{"compound": "ZrHf₃O₈", "space_group": "P4̄m2", "system": "Hf-site Bi (site 1 of 2), with 8.33% bismuth", "method": "DFT-PBEsol", "lattice constant a [Å]": 3.578, "lattice constant c [Å]": 10.36, "mean distance from the doped site to its 4 nearest neighbours [Å]": 2.196, "change in volume per atom [%]": 1.706}
{"compound": "Au₂Pt₃Ag", "space_group": "C2", "method": "DFT-PBEsol", "density of states within about 0.4 eV of the Fermi level [states/eV per atom]": 0.797, "energy of mixing from Ag2Au and Pt2Au in the C2/c structure [meV/atom]": -10.24}
{"compound": "Zn₂Mg₅O₇", "space_group": "C2/m", "system": "Zn-site In, 1 out of 6", "method": "DFT-PBEsol", "computed widest gap near the Fermi level [eV]": 2.532, "computed gap between filled and empty levels [eV]": 0.000}
{"compound": "BaCaSn2O6", "space_group": "I-42m", "method": "DFT-PBE", "volume [Å³ per atom]": 14}
{"compound": "CdMgSSe", "space_group": "P3m1", "system": "Cd-site Li, 1 out of 9", "method": "DFT-PBE", "remark": "doubtful: it includes the strain energy of another functional's geometry", "substitution energy [eV]": 0.4}
{"compound": "Cd3SSeTe", "space_group": "Imm2", "system": "(100) surface, 4.4 Å film", "method": "HSE06@PBE", "computed band gap [eV]": 2.3}
{"compound": "SnGe3Si2N8", "space_group": "R3m", "system": "neutral Ge vacancy, 28-atom cell", "method": "DFT (LDA)", "net spin moment of the cell [μB]": 1.918, "largest spin moment on one atom [μB]": 0.737}
{"compound": "SnZn₂O₄", "space_group": "Pbam", "system": "(010) facet, 9.7 Å thin film", "method": "SevenNet-l3i5 (machine-learned potential)", "surface energy [J/m²]": 0.4}
{"compound": "stishovite (SiO₂)", "space_group": "P4₂/mnm", "system": "(100) facet, 8.4 Å thin film", "method": "DFT-PBE", "electron affinity [eV]": 3.9, "measured": "SiO2 (phase not stated): electron affinity 0.9 eV"}
{"compound": "InPb", "space_group": "I-4m2", "method": "DFT-PBEsol", "density of states within about 0.4 eV of the Fermi level [states/eV per atom]": 0.569}
{"compound": "CdZn₃Mg₂SSe₅", "space_group": "P3m1", "method": "DFT-PBEsol", "remark": "doubtful: it includes the strain energy of another functional's geometry", "energy of mixing from Mg2Zn4SSe5 and Mg2Cd4SSe5 in the P3m1 structure [meV/atom]": 13.74}
{"compound": "SnSi₇C₈", "space_group": "Pm", "system": "neutral Si vacancy (site 4 of 7), supercell size: 32 atoms, reference: pure elements", "method": "PET-OMat-S (machine-learned potential)", "formation energy [eV]": 6.8}
{"compound": "GeS", "space_group": "R3m", "system": "isolated sheet, N = 2 layers", "method": "rev-vdW-DF2", "computed band gap [eV]": 1.4, "measured": "GeS (Pnma): band gap 1.6 eV (nanostructure, 60 layers, absorption edge)"}
{"compound": "2H-SiC", "system": "neutral Si vacancy, 48 atoms per supercell", "method": "DFT-PBEsol", "mean outward shift of the defect site's first shell of neighbours [Å]": 0.153, "largest shift of a host atom [Å]": 0.164}
{"compound": "Fe3Co2", "space_group": "R-3m", "system": "(0001) surface, 12.3 Å film", "method": "DFT-r2SCAN", "work function [eV]": 4.4}
{"compound": "WMo₂GeSi₅", "space_group": "Cm", "method": "rSCAN", "density of states within about 0.4 eV of the Fermi level [states/eV per atom]": 0.111}